According to HSE06+D3, SiIBr2 (C2/m, #12) has a volumetric mass density of 3.199 g/cm³, an average nearest-neighbor distance of 2.259 Å, a lattice parameter a of 7.219 Å, a cell length b of 11.93 Å, a length of lattice vector c of 8.069 Å and a lattice angle β of the conventional cell of 109.8 degrees.

According to AM05, SrGa6 (P4/mmm) has a DOS within ~0.2 eV of EF of 0.335 states/eV per atom.

At the DFT (r2SCAN) level, In3Al3P2Sb3As (P1, #1) shows a formation enthalpy of -0.34 eV/atom.

At the DFT (PBEsol) level, Sr2NiTaO6 (Fm-3m) (spins alternating (001) planes) shows a DOS within ~0.4 eV of EF of 0.174 states/eV per atom, a max. atomic spin moment ms of 0.800 Bohr magnetons and an E − E(FM start) of -1.27 meV per Ni atom.

According to DFT (r2SCAN), A15 V3Au (-0.75% biaxial strain in the (111) plane) has a volume of 14.1 Å^3/atom. In the lab, unstrained V3Au (Pm-3m) shows a volume of 15.57 Å³/atom (diffraction).

At the HSE06+D3(BJ) level, TaS2 (R-3m, #166) (at 4 GPa) shows a calculated energy band gap of 0.00 eV.

At the DFT (LDA) level, KLiCdO2 (C2/m) shows a formation enthalpy of -1.60 eV/atom.

At the hybrid DFT (HSE06) level, Pb2Zn2SSe3 (R3m, #160) (on the lattice of Pb2Cd2SSe3) shows a calculated Eg^dir of 1.784 eV.

According to rSCAN, CsCdCoH6 (P312, #149) (at 3 GPa) has a conduction-band effective mass of 1.16 m_e.

At the OFR2 level, Tl5CuO2Te (P4/mmm, #123) shows a volume of 27.5 Å^3/atom.

At the DFT (LDA) level, AuZn2Ag (P4/mmm, #123) (remark: doubtful: it includes the strain energy of another functional's geometry) shows a formation enthalpy of -0.15 eV/atom.

According to DFT (PBEsol), Ti4ZrFe5 (P4/mmm, #123) has a formation enthalpy of -0.40 eV/atom.

At the hybrid DFT (HSE06) level, In7PAs4Sb2 (R3m, #160) shows a calculated energy band gap of 0.00 eV.

At the DFT (PBEsol) level, KLaI4 (P4/mmm, #123) shows a single-crystal elastic constant C44 of 4.45 GPa, a νH of 0.315, a polycrystalline P-wave velocity of 2.628 km/s, a S-wave velocity of the polycrystalline material of 1.367 km/s, a θD^el of 131.6 K and a harmonic mean of the directional hole effective masses of 0.628 m_e.

At the HSE06+D3(BJ) level, C3H5N3O8 (Cmc21, #36) (-1% biaxial strain in the (001) plane) shows a calculated Eg^dir of 5.625 eV.

According to DFT (LDA), Sr2AsI (R-3m, #166) has a harmonic mean of the directional hole effective masses of 0.561 m_e.

According to RPA@r²SCAN, As2O2Se (I4/mmm) has a formation enthalpy of -0.50 eV/atom.

At the MACE-MPA-0 (machine-learned potential) level, Ba2MnSO6 (P4/mmm, #123) (remark: not the ground state) shows a bulk modulus B0 of 107 GPa.

At the DFT (r2SCAN) level, SrCa3Ag4 (P3m1, #156) (on the lattice of SrCa3Cu4) shows a DOS within ~0.2 eV of EF of 0.585 states/eV per atom, a single-crystal elastic constant C11 of 45.02 GPa, a single-crystal elastic constant C12 of 46.76 GPa, a single-crystal elastic constant C13 of 46.85 GPa, a single-crystal elastic constant C33 of 41.46 GPa and a single-crystal elastic constant C44 of 13.18 GPa.

According to MACE-MPA-0 (machine-learned potential), Ta3Ir4Ag (P4/mmm) has a lowest zone-centre optic mode frequency (negative when imaginary) of 38.10 cm^-1.

At the MN15-L level, Zn2SnPbW2O12 (P-3, #147) (on the lattice of Zn2SnGeW2O12) shows a calculated Eg^dir of 2.446 eV.

According to WC, Ga2SeTe2 (Imm2, #44) has a conduction-band effective mass of 0.12 m_e.

At the rVV10 level, C4S6 (P21/c, #14) (-1% biaxial strain in the (010) plane) shows a volume of 19.0 Å^3/atom. In the lab, unstrained C4S6 (P21/c) shows a volume of 19.03 Å³/atom (293 K, diffraction).

According to MACE-MPA-0 (machine-learned potential), VGe2 (P6222, #180) (+2% biaxial strain in the (0001) plane, other dimensions held) has a strain-induced change in total energy of 11.69 meV per atom and a mean biaxial stress (tension positive) of 6.030 GPa.